{"compound": "Ti7RuRh5Hg2", "space_group": "I4mm, no. 107", "method": "r²SCAN", "modulus of rigidity (G) [GPa]": 48, "modulus of elasticity in tension [GPa]": 130}
{"compound": "Cs4BeGa3Ti3O12(AsO4)", "space_group": "P1, no. 1", "method": "r²SCAN", "volume per atom [A^3/atom]": 17.8}
{"compound": "MgZnSi2P4", "space_group": "I-4, no. 82", "method": "r²SCAN+rVV10", "crystal density [g/cm³]": 2.84, "signed distance to the hull of all other phases (positive above) [meV per atom]": 17, "cohesive energy [eV per atom]": 3.86}
{"compound": "zirconium (Zr)", "space_group": "P63/mmc, no. 194", "method": "GGA-PBEsol", "volume per atom [A^3/atom]": 22.4, "observed": "Zr (Im-3m): volume = 23.72 Å³/atom (diffraction)"}